Computed values

Within r2SCAN, the (401) surface plane of As4 Ba3 Cu4 (space group C2/m, No. 12) (remark: perhaps lowered by a distortion) is found to have a specific surface energy of 0.65 J m⁻². As2 Ni1 Zr3 (space group Pnma, No. 62) was studied in r2SCAN, where its V/N equals 18.0 Å³/atom. Within r²SCAN+rVV10, MgZn3Te4 (space group I-42m) is found to have a V/N of 29.4 Å³/atom. Ag4HgGe2S7 (space group Cc) was studied in r2SCAN, where its V/N equals 22.7 Å³/atom. When it is measured, the volume is 22.32 Å³/atom (diffraction). C1 N4 Si2 (space group Aea2, No. 41) was studied in r2SCAN, where its calculated density equals 2.23 g/cc, its E_compound − E_competing phases equals 85 meV/atom and its E_coh equals 5.93 eV/atom. Within r2SCAN, Nb2 O7 Sr2 (space group P1̄, No. 2) is found to have a total (electronic + ionic) dielectric constant of 14.0. Experiment gives Nb2 O7 Sr2 (Cmc21) a static permittivity of 48 (at 10 kHz). The (011̄2) surface plane of delafossite AgAlO₂ (space group R3̄m, No. 166) was studied in r2SCAN, where its valence band maximum below the vacuum level equals 5.31 eV. The (0001) surface plane of As1 Cu1 Ge1 S1 (space group R3m, No. 160) was studied in r2SCAN, where its specific surface energy equals 0.33 J m⁻².